A 2D sheet of γ-InSe (3-layer stack) was studied in r²SCAN+rVV10, where its calculated bandgap equals 1.1 eV. As measured, InSe (layered, R3m) has an optical gap of 1.73 eV (few layers, 3 layers, 8 K, photoluminescence).
Within SevenNet-0+D3(BJ) (machine-learned potential), BaSrZr$_2$O$_6$ in P4/mmm is found to have a volume per atom of 15 Å3/atom.
Within PBEsol, CoNi in R-3m is found to have a heat of formation of 0.0 eV per atom.
Within SevenNet-l3i5 (machine-learned potential), PtNiCuAl$_3$(110) surface in P4mm (6.3 Å thick film) is found to have a surface formation energy of 1.1 J/m².
ReTe$_2$ in Pa-3 was studied in optB88-vdW (remark: doubtful: it includes the strain energy of another functional's geometry), where its heat of formation equals 0.4 eV per atom.
Within vdW-DF, a sheet of rhombohedral Bi2Se3 in R-3m (2 layers) is found to have a conduction band minimum below the vacuum level of 5.0 eV.
rhombohedral Al$_4$C$_3$(11-20) surface (5.0 Å thick film) was studied in LDA, where its surface formation energy equals 2.2 J/m².
Ta on the Ti site in TiAl$_2$ in Cmmm (1 in every 12 substituted) was studied in r²SCAN+SOC, where its electronic density of states near the Fermi level (within about 0.4 eV) equals 0.420 states/eV per atom.
antifluorite Li2S in Fm-3m was studied in revPBE+D3(BJ), where its calculated E$_g$ (direct) equals 4.249 eV.
rock-salt PbS(001) surface (11.7 Å thick film) was studied in PBE, where its calculated E$_g$ (direct) equals 1.190 eV. When bulk PbS (rocksalt, Fm-3m) is measured, the smallest direct gap is 0.41 eV (300 K, direct).
CsRbSnI6 in F-43m was studied in PBEsol, where its bulk modulus B equals 12 GPa.
The (0001) surface of HfNi3 in P63/mmc (6.4 Å film) was studied in RPBE (remark: doubtful: it includes the strain energy of another functional's geometry), where its surface formation energy equals 2.1 J/m².
Within LDA, Sc$_3$Ga$_2$N$_5$(110) surface in I4/mmm (6.6 Å thick film) (remark: doubtful: it includes the strain energy of another functional's geometry) is found to have a surface formation energy of 1.3 J/m².
The (11-20) surface of NiCuAl in P3m1 (4.0 Å film) was studied in PBE, where its E$_{vac}$ − E$_F$ equals 4.2 eV.
Pd on the Au site in CsCl-type MgAu (1 in every 16 substituted) was studied in PET-OMat-S (machine-learned potential), where its ΔE$_{sub}$ equals -0.3 eV.
AcH$_2$(111) surface in Fm-3m (10.1 Å thick film) was studied in MACE-MPA-0 (machine-learned potential), where its surface formation energy equals 0.6 J/m².